Simulation summary

| Compound | Space group | System | Functional | Result | expt. |
|---|---|---|---|---|---|
| CoVO$_{4}$ | C2/m, No. 12 | point defect $\mathrm{Hf_{V}}$, 1 out of 6 | r²SCAN | theoretical widest gap near the Fermi level 0.382 eV; theoretical gap between filled and empty levels 0.382 eV | - |
| KAgCdSe2 | P-1 | Li substituting for Ag (site 2 of 2), 1 in 6 | HSE | theoretical widest gap near the Fermi level 2.489 eV; theoretical gap between filled and empty levels 2.489 eV | - |
| Ga3AlAs4 | Cm | Se substituting for As (site 1 of 4), 6.25% Se | GGA-PBEsol | theoretical widest gap near the Fermi level 0.520 eV; theoretical gap between filled and empty levels 0.000 eV | Ga0.75Al0.25As (alloy, F-43m): band gap 1.81 eV (film, 300 K, direct, reflectivity) |
| RbB$_{2}$NbO$_{6}$ | Pmn2$_{1}$, No. 31 | - | DD-RSH-CAM | theoretical widest gap near the Fermi level 6.637 eV; theoretical gap between filled and empty levels 6.637 eV | - |
| FrLiWO$_{4}$ | I$\bar{4}$, No. 82 | point defect $\mathrm{Cd_{Li}}$, 1 out of 4 | HSE | theoretical widest gap near the Fermi level 4.359 eV; theoretical gap between filled and empty levels 0.774 eV; net spin moment of the cell 1 μB; largest spin moment on one atom 0.291 μB | - |
| Na$_{2}$UTeO$_{7}$ | Ama2, No. 40 | point defect $\mathrm{Ca_{Na}}$ (8-fold site), 1 out of 8 | GGA-PBEsol | theoretical widest gap near the Fermi level 1.969 eV; theoretical gap between filled and empty levels 0.000 eV | - |
| In$_{3}$GaAl$_{3}$N$_{7}$ | Cm, No. 8 | - | DD-PBE0 | theoretical widest gap near the Fermi level 2.220 eV; theoretical gap between filled and empty levels 2.220 eV | - |
| Ag$_{2}$PbSnCl$_{6}$ | R3, No. 146 | - | LDA | theoretical widest gap near the Fermi level 2.619 eV; theoretical gap between filled and empty levels 2.619 eV | - |
| KNaSmTaO$_{5}$ | P4/nmm, No. 129 | - | GGA-PBEsol | theoretical widest gap near the Fermi level 1.770 eV; theoretical gap between filled and empty levels 0.000 eV | - |
| Ba$_{5}$CrN$_{5}$ | C2/m, No. 12 | point defect $\mathrm{As_{N}}$ (site 1 of 3), 1 out of 20 | TASK | theoretical widest gap near the Fermi level 0.703 eV; theoretical gap between filled and empty levels 0.600 eV | - |
| CdZn5S5Se | R3 | neutral O interstitial, 24-atom cell | HSE | theoretical widest gap near the Fermi level 2.990 eV; theoretical gap between filled and empty levels 2.990 eV | - |
| CsH (caesium hydride) | P6$_{3}$/mmc, No. 194 | neutral point defect $\mathrm{V_{H}}$, 36-site supercell | HSE | theoretical widest gap near the Fermi level 2.187 eV; theoretical gap between filled and empty levels 0.723 eV; net spin moment of the cell 1 μB; largest spin moment on one atom 0.016 μB | CsH (Fm-3m): band gap 4.4 eV (at zero pressure) |
| Sr$_{4}$PbO$_{5}$ | I4, No. 79 | neutral point defect $\mathrm{Sr_{Pb}}$, 40-site supercell | HSE | theoretical widest gap near the Fermi level 3.704 eV; theoretical gap between filled and empty levels 3.704 eV | - |
| K2PbHfSe4 | P2/m | Ta substituting for Hf, 1 in 4 | HSE | theoretical widest gap near the Fermi level 1.296 eV; theoretical gap between filled and empty levels 1.296 eV; net spin moment of the cell 1 μB; largest spin moment on one atom 0.638 μB | - |
| Ba2BiNbO6 | I4/m | neutral O vacancy (4-fold site), 40-atom cell | HSE | theoretical widest gap near the Fermi level 1.888 eV; theoretical gap between filled and empty levels 1.888 eV | Ba2BiNbO6 (double perovskite, R-3): band gap 2.8 eV (film, 300 K, UV-vis-NIR absorption) |
| Na$_{3}$AlAs$_{2}$ | Ibam, No. 72 | point defect $\mathrm{P_{As}}$, 1 out of 16 | DD-r²SCANH | theoretical widest gap near the Fermi level 2.199 eV; theoretical gap between filled and empty levels 2.199 eV | - |